First-principles data

formula & symmetry & case & expt. & theory & remark & result \\
\hline
dicesium trisulfide & Cmc21, orthorhombic & - & - & HSE06@PBE & - & computed direct band gap 2.443 eV \\
HgS2SeZn2 & P3m1, trigonal & - & - & TASK & - & hole effective mass (harmonic mean over directions) 0.395 m0 \\
Al2AsGaInSb3 & Pm, monoclinic & uniaxial ε_[010] = +2%, ε⊥ = 0 & - & DFT (r2SCAN) & - & mean NN distance 2.616 angstrom; minimum first-shell distance around As 2.517 angstrom; maximum distance from As to its first-shell neighbors 2.597 angstrom \\
BiSbSeTe2 & - & sheet & - & PW91 & - & computed direct band gap 1.035 eV \\
Si4TaTi2V & Pmm2, orthorhombic & external pressure of 12 GPa & - & DFT-PBEsol & - & maximum distance from Si to its first-shell neighbors 2.829 angstrom; volume change -6.525 % \\
Cu3GeO4 & C2/m & on the lattice of Sn3GeO4 & - & rev-vdW-DF2 & - & DOS within ~0.4 eV of EF 0.396 states/eV per atom \\
CoNiSi4 & R-3m, rhombohedral & -1.6% (0001) biaxial strain & - & DFT-PBEsol & - & out-of-plane strain ε⊥ for the (0001) orientation 1.139 % \\
TiSiO4 & P63mc & +1% biaxial strain in the (0001) plane & - & MACE-MPA-0+D3(BJ) (machine-learned potential) & - & ΔE vs. the undeformed cell 1.913 meV per atom; average in-plane stress (tensile positive) 1.492 GPa \\
divanadium pentoxide & - & isolated sheet & - & DFT-PBE & doubtful & hole effective mass (harmonic mean over directions) 4.250 m0 \\
ZrHfGeN & R3m & -1.5% uniaxial strain along [0001] & - & DFT-PBEsol & - & lattice parameter a 3.261 angstrom; length of lattice vector c 19.87 angstrom; ρ_calc 9.697 g/cm3; mean NN distance 2.373 angstrom; minimum first-shell distance around N 2.205 angstrom; maximum distance from N to its first-shell neighbors 2.274 angstrom \\
Dy2Ni6Ge3 & P-62m & - & - & DFT-PBE & - & volume per atom 15.3 Å³ per atom \\
K4SnS4 & P-43m & - & - & DFT-PBEsol & - & static relative permittivity 9.1 \\
C54 titanium digermanide & - & - & a = 8.618, b = 5.037, c = 8.796 Å (powder XRD, on the paper's own axes), density 6.69 g/cm³ (TiSi2 type, X-ray) & DFT-PBEsol & - & lattice parameter a 4.994 angstrom; lattice constant b 8.525 angstrom; length of lattice vector c 8.739 angstrom; ρ_calc 6.896 g/cm3; mean NN distance 2.611 angstrom; minimum first-shell distance around Ti 2.611 angstrom \\
rhombohedral lithium metaniobate & R3c, rhombohedral & (0001) in-plane biaxial strain of +1.5%, no out-of-plane cell relaxation & unstrained LiNbO3 (R3c): optical gap 3.7 eV (298 K) & hybrid DFT (HSE06) & - & computed band gap 4.85 eV \\
Cs2CuNaO2 & C2/m, monoclinic & - & - & DFT-PBEsol & - & bulk elastic modulus 11 GPa \\
C2NbW & Pmm2, orthorhombic & - & - & DFT-PBEsol & doubtful: it includes the strain energy of another functional's geometry & E_f -0.20 eV atom⁻¹ \\
TaNb5AsP5 & Cm & - & - & PET-MAD-S 1.6 (machine-learned potential) & - & E_f -1.04 eV atom⁻¹ \\
CdPbTe2 & R-3m, rhombohedral & +0.75% (0001) biaxial strain & - & r2SCAN+rVV10 & doubtful & DOS within ~0.2 eV of EF 0.050 states/eV per atom \\
CuBr & - & sheet, on the lattice of CuI & - & hybrid DFT (HSE06) & - & computed direct band gap 3.178 eV \\
ReW3 & P2/m, monoclinic & -1% (001) biaxial strain & - & DFT-PBEsol & - & DOS within ~0.2 eV of EF 0.707 states/eV per atom; Fermi-surface average of vF 6.205 10⁵ m/s; ΔE vs. the undeformed cell 5.691 meV per atom; average in-plane stress (tensile positive) -5.941 GPa \\
ReSTe & F-43m, cubic & +1.5% (001) biaxial strain & - & DFT (r2SCAN) & doubtful: the gap is so narrow that the bands may be crossed or inverted & computed band gap 0.10 eV \\
Si5Ge3 & P-43m & -3% biaxial strain in the (110) plane, other dimensions held & - & DFT-PBE & - & computed direct band gap 0.177 eV \\
Al3As2P & I-4m2, tetragonal & -2.25% uniaxial deformation along [100] & - & DFT (r2SCAN) & - & static relative permittivity 9.9 \\
Hf3O8W & Cmmm, orthorhombic & -1.5% (001) biaxial strain & - & DFT-PBE & doubtful & DOS within ~0.4 eV of EF 0.530 states/eV per atom \\